Calculated properties

Task: estimate the r2SCAN+U result for ZnCrVO4 (Imma).
Answer: electron effective mass me* along the a direction 3.7 m_e, electron effective mass me* along the c direction 4.0 m_e and electron m* (∥ b) 6.2 m_e

Q: What does r2SCAN+U give for Bi₂ZnCrO₆ (#8)?
A: The largest local spin moment inside an integration sphere is 1.60 μ_B.

Q: What does r2SCAN give for Ag₄Zn₂F₉ (#15)?
A: The nearest-neighbour Zn–F distance is 1.96 Å and the nearest-neighbour Ag–F distance is 2.23 Å.

Q: What does r2SCAN give for Sc3MgRu4 (R-3m)?
A: The L* value is 68, the CIELAB red-green coordinate a* is 23, the CIELAB yellow-blue coordinate b* is -3 and the metric chroma C*ab is 23.

Task: estimate the r2SCAN+rVV10 result for RbNaMoS₄ (#11).
Answer: V/N 27.2 Å3/atom

Task: estimate the HSE06 result for BaLa₂ZnO₅ (#140).
Answer: calculated direct gap Eg^dir 4.93 eV and calculated band-gap energy (incl. SOC) 4.62 eV
Experimentally, it has an optical gap of 4.7 eV (roughly, from a Tauc plot for an indirect gap, at an unstated temperature, by diffuse reflectance, on a powder).

Task: estimate the r2SCAN+U result for Cd₂AuPuO₆ (#12).
Answer: 5f orbital population per Pu atom (occupied states) 4.9, plutonium 5f band centre (filled states only, valence band top at zero) -1.68 eV, 2p orbital population per O atom (occupied states) 4.9 and oxygen 2p band centre (filled states only, valence band top at zero) -3.20 eV

Q: What does r2SCAN+rVV10 give for C10H8Br4CdN2 (P21/c)?
A: The mean Bader basin volume V_Bader of N is 13.9 Å3, the mean Bader basin volume V_Bader of H is 6.0 Å3, the mean Bader basin volume V_Bader of Cd is 16.3 Å3, the mean Bader basin volume V_Bader of C is 10.5 Å3 and the mean Bader basin volume V_Bader of Br is 35.6 Å3.